crystal; symmetry; system; functional; remark; result; expt.
3C-GeC; -; -; PBE+D3(BJ); -; volume 12.1 Å³ per atom; -
NaLaZr2O6; P4/mmm; -; PBE; -; volume 14.1 Å³ per atom; -
SnReSe4; P2/m; -; rSCAN; -; "density of states within about 0.2 eV of the Fermi level 0.413 states/eV per atom; spin polarisation near the Fermi level 17.72 %; largest spin moment on one atom 1.459 μB"; -
Ba2HfO4; I4/mmm; -; optB88-vdW; -; volume 17.0 Å³ per atom; -
wurtzite InP; P63mc; ε_[0001] = +3%, uniaxial; Vashishta (force field); -; "energy relative to the unstrained cell 7.755 meV/atom; uniaxial stress, positive in tension 3.256 GPa"; -
Ge3Cd3STe5; Pmmm; -; r²SCAN; doubtful; density of states within about 0.4 eV of the Fermi level 0.106 states/eV per atom; -
eta2-AlCu; -; +2.4% biaxial strain parallel to (100), zero out-of-plane strain; PBE; -; "density of states within about 0.2 eV of the Fermi level 0.229 states/eV per atom; energy relative to the unstrained cell 12.37 meV/atom; mean in-plane stress, positive in tension 5.549 GPa"; -
K2TaVO6; P4/mmm; -; PET-MAD-S 1.6 (machine-learned potential); -; "shear modulus (Hill average) 129.5 GPa; Young's modulus (Hill average) 315.5 GPa; elastic constant C11 403.0 GPa; elastic constant C12 83.34 GPa; elastic constant C13 78.89 GPa; elastic constant C33 392.1 GPa"; -
Ge4SSe3; Pmc21; -2% uniaxial strain along [100]; rev-vdW-DF2; -; volume 22.8 Å³ per atom; -
SrSnZr2O6; P4/mmm; under an applied pressure of 4 GPa; LAK; -; calculated smallest direct gap 3.552 eV; -
LuLaRu6Si4; P6/mmm; under an applied pressure of 1.5 GPa; revTPSS; -; density of states within about 0.4 eV of the Fermi level 0.801 states/eV per atom; -
ZnSe; P4/nmm; -; PBE+D3(BJ); -; energy relative to the zinc blende structure 166.5 meV/atom; -
Sb2AlAs3; P3m1; -; PBE+D3(BJ); doubtful: it relaxed to a cell whose proportions differ from the given one's by over 8%; formation energy 0.08 eV per atom; -
Pt6Ge2Si; P-6; -2.4% biaxial strain parallel to (11-20), zero out-of-plane strain; AM05; -; density of states within about 0.2 eV of the Fermi level 0.193 states/eV per atom; -
TaReS2Te2; Imm2; +3% (010) biaxial strain; r²SCAN; -; "lattice constant a 7.309 Å; lattice constant b 7.368 Å; lattice constant c 10.60 Å; density 7.990 g/cm³; mean distance to the nearest neighbour 2.525 Å; shortest distance from Ta to its first shell of neighbours 2.367 Å"; -
TiSiO4; P2; -; SevenNet-0 (machine-learned potential); -; lowest optical phonon at the zone centre (negative if imaginary) 27.10 cm⁻¹; -
In5As3Sb2; I-4m2; -2.4% biaxial strain parallel to (001), zero out-of-plane strain; MACE-MPA-0 (machine-learned potential); -; "energy relative to the unstrained cell 12.29 meV/atom; mean in-plane stress, positive in tension -2.678 GPa"; -
YSc2AlN4; I4/mmm; -; SevenNet-l3i5 (machine-learned potential); -; lowest optical phonon at the zone centre (negative if imaginary) -220.4 cm⁻¹; -
h-MgO; P63/mmc; +2.25% uniaxial strain along [0001], other dimensions held; GW (G₀W₀@PBE); -; calculated band gap 5.26 eV; unstrained MgO (rocksalt, Fm-3m): band gap 7.67 eV (direct)
Sn2GeTe3; P-3m1; strained +3.6% in shear between [1-100] and [11-20]; PBE; -; calculated band gap 0.00 eV; -
TiPtTe4; P2/m; -; PBE+D3(BJ); -; "density of states within about 0.2 eV of the Fermi level 0.576 states/eV per atom; spin polarisation near the Fermi level 18.63 %; largest spin moment on one atom 0.177 μB"; -
BaSrRu2O6; Imm2; -; rev-vdW-DF2; -; "density of states within about 0.2 eV of the Fermi level 0.505 states/eV per atom; spin polarisation near the Fermi level -9.65 %; largest spin moment on one atom 1.162 μB"; -
WZrS4; I-4; -; MACE-MPA-0 (machine-learned potential); -; volume 26.6 Å³ per atom; -
chalcopyrite CuGaS2; I-42d; -; PET-OMat-S (machine-learned potential); -; volume 19.1 Å³ per atom; volume 18.75 Å³/atom (diffraction)